First-principles data

orthorhombic Dy1 I1 S1 in Pmmn
functional: r²SCAN+D4
heat of formation: -2.09 eV per atom

tetragonal Cd1 Si1 Te4 Tl2 in I4̄2m
functional: r²SCAN+rVV10
heat of formation: -0.35 eV per atom

hexagonal Fr1 La1 O2 in P6₃/mmc
functional: r2SCAN meta-GGA
heat of formation: -2.73 eV per atom

orthorhombic Hg1 In5 Ni6 in Pmm2
functional: r²SCAN+rVV10
heat of formation: -0.17 eV per atom

hexagonal Ag1 I2 P1 Sr2 in P6₃/mmc
functional: r2SCAN meta-GGA
heat of formation: -1.40 eV per atom

tetragonal Au1 Hf1 Zr2 in P4₂/mmc
functional: r2SCAN meta-GGA
heat of formation: -0.35 eV per atom

orthorhombic Bi3 La1 O4 S2 in Amm2
functional: DFT (PBEsol)
heat of formation: -1.56 eV per atom

cubic Ga1 Mg2 Zn1 in Fm3̄m
functional: DFT (PBEsol)
heat of formation: -0.10 eV per atom

HfTa2C2 in R-3m
functional: r2SCAN meta-GGA
heat of formation: -0.86 eV per atom

hexagonal As1 Ba1 Ir1 in P6₃/mmc
functional: r²SCAN+rVV10
heat of formation: -0.75 eV per atom

cubic Al1 Cu1 Lu1 Zn1 in F4̄3m
functional: r2SCAN meta-GGA
heat of formation: -0.38 eV per atom

cubic F22 In3 Lu3 Si1 in Fm3̄m
functional: r2SCAN meta-GGA
heat of formation: -3.54 eV per atom

rhombohedral Na2 S5 in R3̄
functional: r2SCAN meta-GGA
heat of formation: -0.52 eV per atom
experiment: Na2 S5 (Pnma): formation enthalpy -410 kJ/mol (powder, 298.15 K, experimental value quoted from the National Bureau of Standards tables)

trigonal Cu1 H3 Rh1 in P3m1
functional: r2SCAN meta-GGA
heat of formation: 0.08 eV per atom

rhombohedral Cd2 O6 Sb1 Y1 in R3
functional: HSE06 hybrid DFT
heat of formation: -1.89 eV per atom

monoclinic ordered SrHf₀.₅Zr₀.₅O₃ in P2₁/c
functional: r2SCAN meta-GGA
heat of formation: -3.62 eV per atom

cubic Ge6 Os7 Sc4 in Im3̄m
functional: r2SCAN meta-GGA
heat of formation: -0.48 eV per atom

rhombohedral Cl1 O3 Tl1 in R3m, no spin
functional: r²SCAN+rVV10
heat of formation: -0.39 eV per atom
experiment: Cl1 O3 Tl1 (phase not stated): formation enthalpy -134 kJ/mol, or -0.278 eV/atom (298 K)

orthorhombic O4 Pb2 Si1 in Imm2
functional: r2SCAN meta-GGA
heat of formation: -2.00 eV per atom
experiment: O4 Pb2 Si1 (phase not stated): formation enthalpy -1363.1 kJ/mol (298 K)

orthorhombic Bi1 Rh1 Th1 in Pnma
functional: r²SCAN+rVV10
heat of formation: -0.82 eV per atom

tetragonal Be1 C2 N2 in P4₂nm
functional: optB86b-vdW
heat of formation: -0.12 eV per atom

tetragonal Hf1 S1 Si1 in I4/mmm
functional: DFT (PBEsol)
heat of formation: -1.17 eV per atom

claudetite (As₂O₃)
functional: HSE06+D3
heat of formation: -1.19 eV per atom
experiment: formation enthalpy -313 kcal/mol for As4O6 (monoclinic, 298 K)

tetragonal Fe2 Mn1 Si1 in P4/mmm
functional: r2SCAN meta-GGA
heat of formation: -0.22 eV per atom